DFT-r2SCAN run on SnAuTi6(211) surface [Pm-3, cubic] finished: work function = 3.73 eV
r2SCAN+rVV10 run on Mg2TeO5(010) surface [Cmcm, orthorhombic] finished: surface energy = 1.04 J/m2
HSE06 with spin-orbit coupling run on AgBi3S5 [C2/m] finished: calculated band gap = 0.60 eV [measured: band gap 0.6 eV (polycrystal, 295 K, diffuse reflectance absorption edge)]
DFT-HSE06 run on Cu5RbS3 [Pmma, orthorhombic] finished: calculated least direct gap = 1.17 eV, calculated band gap with spin-orbit coupling = 1.11 eV
DFT-r2SCAN run on Zn6Ag12Mg [R-3, rhombohedral], neutral Mg vacancy (V_{Mg}) finished: change of the net moment by a vacancy = 0.00 μB
DFT-r2SCAN run on NaCo2Si3 [Cmcm], (100) surface (remark: on the CoSi side of (100), N next to Si, H to Co) finished: barrier to splitting gaseous NH3 in r2SCAN = 0.12 eV, barrier to splitting adsorbed NH3 in r2SCAN = 1.04 eV, transition-state energy for splitting NH3 in r2SCAN = 0.117 eV, energy of NH3's fragments side by side in r2SCAN = -0.97 eV
DFT-HSE06 run on Mo8La15SbO48 [Cm, monoclinic] finished: calculated band gap with spin-orbit coupling = 3.98 eV, density = 5.38 g/cm³, energy above competing phases = 70 meV/atom
HSE06 with spin-orbit coupling where it matters, averaged at 300 K, over all directions run on Cu2AgPS4 [Pmn2_1, orthorhombic] finished: mean hole mass in HSE06 = 0.73 mₑ
DFT-HSE06 run on Cd3Al2Se6 [R3] finished: calculated band gap = 2.41 eV
r2SCAN+rVV10 run on TaRaS3 [P6_3/mmc, hexagonal] finished: formation energy = -1.77 eV/atom
DFT-r2SCAN run on Zn5CuZr [P4/mmm, tetragonal] finished: shear modulus = 55 GPa, Young's modulus = 141 GPa
DFT-r2SCAN run on NaGeSbTe3 [P3m1, trigonal] finished: formation energy = -0.36 eV/atom
DFT-r2SCAN run on La2CoO4 [P42/ncm] finished: volume = 13.8 Å³/atom [measured: La2CoO4 (Cmce): volume 13.50 Å³/atom (diffraction)]
r2SCAN+rVV10 run on Ag5I4Cl [R3m] finished: density = 5.49 g/cm³, energy above competing phases = 45 meV/atom, cohesive energy = 2.60 eV/atom
DFT-r2SCAN run on Ti3C2P(10-11) surface [P6_3/mmc, hexagonal] finished: surface energy = 2.13 J/m2
DFT-r2SCAN run on cubic perovskite caesium magnesium fluoride(211) surface finished: surface energy = 0.38 J/m2
the study of doping limits (r2SCAN+rVV10, against HSE06's band edges) run on NH4NO3-II finished: p-type doping limit above the valence-band top = 2.32 eV
DFT-r2SCAN run on Pd31FeLa16B32C16 [I-42m, tetragonal] finished: formation energy = -0.57 eV/atom
DFT-r2SCAN run on Y3Zr(PO4)4 [P1] finished: formation energy = -3.13 eV/atom
r2SCANh run on LaY3Bi8Ta4O28 [P2/m] finished: magnetic moment = 0.00 μB/atom
DFT-r2SCAN run on MgHgS2 [I-42d] finished: density = 4.95 g/cm³, energy above competing phases = 36 meV/atom, cohesive energy = 2.94 eV/atom
DFT-PBEsol run on ScAgIn2 [P4/mmm] finished: density = 7.80 g/cm³, energy above competing phases = 30 meV/atom, states at Fermi level = 0.59 per eV per atom
DFT-HSE06 run on Li2Ba2HfSe5 [C2/m] finished: magnetic moment = 0.00 μB/atom
r2SCAN, against HSE06's band edges run on TaLi5O5 [C2/m, monoclinic], Sn replacing Ta (Sn_{Ta}) finished: defect's acceptor level, above the valence-band top = 1.37 eV, defect's deepest level, from the nearer band edge = 1.37 eV, peak of the defect's emission = 2.59 eV, defect's classical barrier to capture = 1.19 eV
DFT-r2SCAN run on PaSc2 [R-3m] finished: volume = 24.4 Å³/atom
r2SCANh run on stannite-type SnHgCu2S4 finished: formation energy = -0.42 eV/atom
DFT-PBEsol run on Pd3Sc5 [P6_3/mcm, hexagonal] finished: density = 5.92 g/cm³, energy above competing phases = 31 meV/atom, states at Fermi level = 0.90 per eV per atom
DFT-r2SCAN run on beta-Zn2V2O7 [C2/m] finished: elongation of the equilibrium shape = 1.25, flatness of the equilibrium shape = 1.07, share of the equilibrium shape on its main form of face = 41 %, mean surface energy of the equilibrium shape = 0.529 J/m², formation energy of a 5 nm particle = -2.168 eV per atom, sphericity of the equilibrium shape = 0.89
GW (G0W0@r2SCAN) run on Mg3Cd8SnTe12 [P1], start: r²SCAN finished: calculated band gap = 1.39 eV
r2SCAN+U+rVV10 run on GaFe3Li4O8 [P-4m2, tetragonal] finished: magnetic moment = 0.00 μB/atom
DFT-r2SCAN run on Yb2Ti2O7 [Fd-3m] finished: bulk modulus = 203 GPa [measured: bulk modulus 219 GPa (high-pressure X-ray diffraction)]
DFT-r2SCAN run on TaFeSi2 [Immm], (015) surface finished: surface energy = 2.31 J/m2